Calculated properties

We ran r²SCAN+rVV10 on Cs2Cd3S4 (Pnma) and found that its modulus of rigidity (G) is 14 GPa and its E is 35 GPa. When LiTa2N3 (C2/m) is calculated with r²SCAN, the modulus of rigidity (G) is 163 GPa and the E is 405 GPa. When Zn2Ti5N4 (P-3m1) is calculated with r²SCAN, the modulus of rigidity (G) is 125 GPa and the E is 307 GPa. We ran r²SCAN on Pd8AlSi3 (Pm-3m) and found that its modulus of rigidity (G) is 29.8 GPa and its E is 84.5 GPa. We ran r²SCAN on Pu4Ge3 (I-43d) and found that its modulus of rigidity (G) is 37 GPa and its E is 92 GPa. We ran r²SCAN on ordered Ga0.25Al0.75Sb (I-42m) and found that its modulus of rigidity (G) is 33 GPa and its E is 83 GPa. We ran r²SCAN on hafnium nitride iodide (Pmmn) and found that its modulus of rigidity (G) is 24 GPa and its E is 57 GPa. We ran r²SCAN on Li2Ta7Se12 (P-31m) and found that its modulus of rigidity (G) is 51 GPa and its E is 123 GPa. When Ca2Cu2Sn3 (Cmcm) is calculated with r²SCAN+rVV10, the modulus of rigidity (G) is 39 GPa and the E is 97 GPa. When CaCu5-type lanthanum pentanickel is calculated with r²SCAN, the modulus of rigidity (G) is 62 GPa and the E is 164 GPa. Measurements on it find a shear modulus of 59.2 GPa (ultrasound) and a Young's modulus of 162.8 GPa (0 K, resonant ultrasound). We ran r²SCAN on Ac5RuS4 (I4/m) and found that its modulus of rigidity (G) is 28 GPa and its E is 72 GPa. We ran r²SCAN+rVV10 on Zn8B12O25 (Amm2) and found that its modulus of rigidity (G) is 94 GPa and its E is 237 GPa. We ran r²SCAN+rVV10 on Ti4TaWRe2Cd2 (P4mm) and found that its modulus of rigidity (G) is 62 GPa and its E is 163 GPa. When ordered K0.5Li0.5FeSi2O6 (C2/m) is calculated with r²SCAN+U, the modulus of rigidity (G) is 34 GPa and the E is 89 GPa. When Ag2V2O7 (C2/c) is calculated with r²SCAN+U, the modulus of rigidity (G) is 18 GPa and the E is 48 GPa. We ran r²SCAN+D4 on Hf7Te8 (P4mm) and found that its modulus of rigidity (G) is 30 GPa and its E is 73 GPa. When Mn4GeAs3 (Pm-3m) is calculated with r²SCAN, the modulus of rigidity (G) is 40 GPa and the E is 103 GPa. When discandium trisulfide (P-1) is calculated with r²SCAN, the modulus of rigidity (G) is 41 GPa and the E is 103 GPa. When PtHg2 (P4/mmm) is calculated with r²SCAN, the modulus of rigidity (G) is 29 GPa and the E is 79 GPa. When ScVOs2 (Fm-3m) is calculated with r²SCAN, the modulus of rigidity (G) is 119 GPa and the E is 307 GPa. When Co5Si3 (P63/mcm) is calculated with r²SCAN, the modulus of rigidity (G) is 88 GPa and the E is 231 GPa. We ran r²SCAN+rVV10 on Ba2Bi (I4/mmm) and found that its modulus of rigidity (G) is 16 GPa and its E is 39 GPa. We ran r²SCAN on TiGeO4 (Cmcm) and found that its modulus of rigidity (G) is 65 GPa and its E is 162 GPa. We ran r²SCAN+rVV10 on Ca2Ta2O7 (Fd-3m) and found that its modulus of rigidity (G) is 109 GPa and its E is 268 GPa.